Q: What does PBE give for CuPt-ordered In2PAs in R3m?
A: The V/N is 28.0 Å³/atom.

Q: What does r2SCAN give for Hf4N3 in I4/mmm (ε_biax = -1% in the (001) plane)?
A: The V/N is 13.1 Å³/atom.

Q: What does PET-MAD-S 1.6 (machine-learned potential) give for Nb3Mo3PtAl in Pmm2?
A: The V/N is 16.3 Å³/atom.

Q: What does PBEsol give for In3GaN4 in P3m1 (ε_biax = +0.5% in the (0001) plane)?
A: The V/N is 14.6 Å³/atom.

Q: What does MACE-MPA-0 (machine-learned potential) give for BTaSi2 in R3m (at 8 GPa) (remark: doubtful: it relaxed to a cell whose proportions differ from the given one's by over 8%)?
A: The V/N is 12.5 Å³/atom.

Experiment gives TiNi2Ga (Fm-3m) a volume of 12.71 Å³/atom (diffraction).
Task: estimate the r2SCAN result for Heusler TiNi2Ga.
Answer: V/N 12.4 Å³/atom

Experiment gives Ti (Im-3m) a volume of 17.68 Å³/atom (298 K, diffraction).
Q: What does r2SCAN give for body-centered cubic Ti?
A: The V/N is 17.2 Å³/atom.

Task: estimate the r2SCAN result for SrCaZrTiO6 in I-4.
Answer: V/N 12.5 Å³/atom